DFT results

MACE-MPA-0 (machine-learned potential) predicts that WGeSi in I4mm has a volume of 14.4 Å³ per atom.
SevenNet-l3i5 (machine-learned potential) gives HfO2 in P42/nmc a volume of 11.3 Å³ per atom. As measured, HfO2 (P21/c) has a volume of 11.53 Å³/atom (diffraction).